## Ga2SbAs in I-42d
HSE06+D3 results
remark: without LO-TO splitting
highest-frequency Γ mode without LO–TO splitting: 273 1/cm

## Li8 O6 Si1 in P63cm, No. 185
Boltzmann equation in r2SCAN results
fraction of the phonon thermal conductivity carried by interband tunneling at 300 K (r2SCAN BTE): 9.00 %
max-to-min anisotropy ratio of the phonon thermal conductivity at 300 K from r²SCAN BTE calculations: 1.15
minimum over directions of the lattice thermal conductivity κl at 300 K from r2SCAN Boltzmann transport: 7.87 W/(m·K)
⟨Γ/ω⟩ (phonon BTE, r2SCAN, 300 K): 2.10 %
average lattice thermal conductivity at 300 K (r2SCAN): 8.65 W/(m·K)

## LiGeSbSe3 in P1
r2SCAN+rVV10 results
total magnetic moment per atom: 0.00 Bohr magnetons per atom

## ordered ZnSe0.25S0.75 in R3m, No. 160
DFT (r2SCAN) results
mass per unit volume: 4.46 g/cm³
E_compound − E_competing phases: 10 meV per atom
cohesive energy: 3.10 eV per atom

## Ca2 Cu2 Pd1 in Immm, No. 71
DFT (r2SCAN) results
electron–phonon coupling constant times mean square phonon energy (r2SCAN, including any spin–orbit correction): 48 meV²
r2SCAN logarithmically averaged phonon energy ħω_log, with the spin-orbit coupling correction if any: 10.3 meV

## Lu2 O7 Ru2 in Fd-3m, No. 227
DFT (r2SCAN) results
κ-weighted median phonon MFP (r2SCAN, BTE, 300 K): 42.7 nm
Γ_4ph/Γ_total of heat-carrying phonons at 300 K (r2SCAN, BTE): 13.0 %

## WC-type MoP
r2SCAN, from the Fermi surface results
mean plasma energy ħω_p: 5.51 eV

## Sc1 Se2 Tl1 in R-3m, No. 166
r2SCAN+rVV10 results
total magnetic moment per atom: 0.00 Bohr magnetons per atom

## In2 Mg2 S5 in P-3m1, No. 164
r2SCAN+rVV10 results
maximum acousto-optic figure of merit M2 for longitudinal waves: 156.00 10⁻¹⁵ s³/kg
maximum n⁷p²/(ρv) for Brillouin scattering: 1625.7 10⁻⁹ m² s/kg
pressure coefficient of the mean refractive index: 24.07 10⁻³ per GPa
maximum stress-optic constant C: 42.62 per TPa

## Mg1 Nd5 in R32, No. 155
r2SCAN+rVV10 results
remark: 4f levels left out
theoretical band-gap energy: 0.00 eV

## Rh1 Zn1 in Pm-3m, No. 221, (210) surface plane
DFT (r2SCAN) results
surface formation energy: 2.10 J/m²

## Hg1 Mg1 Se1 Te1 in R3m, No. 160
phonons at Γ and the response to a field (r2SCAN+rVV10) results
ε_static as supplied to AMSET: 12.5
polar phonon effective energy ħω_eff: 17 meV

## Al1 Au1 In1 in F-43m, No. 216, spin-orbit: if heavy
the Boltzmann equation for a metal (on r2SCAN's electron-phonon coupling, with PBEsol's spin-orbit correction) results
phonon-limited electrical resistivity at 300 K: 7.75 μΩ-cm
phonon-limited resistivity at 300 K along the most conductive direction (r2SCAN, with any spin-orbit correction): 7.75 μΩ-cm
resistivity along the most resistive direction divided by that along the least resistive (r²SCAN, any spin-orbit correction included): 1.00
electron MFP at 300 K (r²SCAN, incl. SOC correction if any): 15.8 nm
Drude relaxation time at 300 K (r2SCAN, with any spin-orbit correction): 11.9 fs
ρ(300 K) for 8 nm × 8 nm wire (r2SCAN, SOC-corrected where applicable): 18.8 μΩ-cm

## Ag2 Ba3 Li3 in Cmcm, No. 63
r2SCAN+rVV10 results
remark: the magnetic order is undecided
maximum local magnetic moment: 0.03 μB
Js: 0.02 T
absolute spin polarisation at the Fermi level: 9 %

## Ta1 Te5 in Cmcm, No. 63
vdW-DF-cx results
mean atomic volume: 29.8 Å³/atom

## N3 P1 Zn2 in Cmc21, No. 36
r2SCAN's bands fitted to HSE06's (with spin-orbit coupling) results
band gap used in the calculation (HSE06 with spin-orbit coupling): 4.17 eV

## Ga3 In2 O12 Y3 in Ia-3d, No. 230
r2SCANh results
total magnetic moment per atom: 0.00 Bohr magnetons per atom

## Bi5 Cs1 S8 in C2/m, No. 12
r2SCAN+rVV10 results
mass per unit volume: 5.94 g/cm³
E_compound − E_competing phases: 27 meV per atom
cohesive energy: 3.30 eV per atom

## Ge1 O8 Zr3 in I-42m, No. 121
PBE0 results
theoretical Eg (direct): 6.74 eV
theoretical E_gap with SO coupling: 6.53 eV
mass per unit volume: 6.03 g/cm³
E_compound − E_competing phases: 5 meV per atom

## ordered Hg0.5Cd0.5S in P3m1, No. 156
r2SCAN+rVV10 results
bulk modulus B0: 62 GPa

## antifluorite Mg2Ge in Fm-3m, No. 225
Boltzmann equation in r2SCAN results
fraction of the phonon thermal conductivity carried by interband tunneling at 300 K (r2SCAN BTE): 2.10 %
max-to-min anisotropy ratio of the phonon thermal conductivity at 300 K from r²SCAN BTE calculations: 1.00
minimum over directions of the lattice thermal conductivity κl at 300 K from r2SCAN Boltzmann transport: 10.15 W/(m·K)
⟨Γ/ω⟩ (phonon BTE, r2SCAN, 300 K): 1.13 %
κl,avg (300 K, phonon BTE, r2SCAN): 10.15 W/(m·K)
direction-averaged κL (r2SCAN, 300 K, 50 nm grains): 6.4 W/(m·K)
expt.: thermal conductivity = 6.28 W/(m K) (300 K, measured total)

## half-Heusler TaRuSb
hybrid DFT (HSE06) results
theoretical Eg (direct): 2.59 eV
theoretical E_gap with SO coupling: 1.28 eV

## Nb3 O10 Rb1 Sr2 in P4/mmm, No. 123
MPB, on r2SCAN with the gap of HSE06 results
minimum pitch between two waveguides at 450 nm: 738 nm

## Bi1 In2 La1 in P4/mmm, No. 123
r2SCAN+rVV10 results
bulk modulus B0: 55 GPa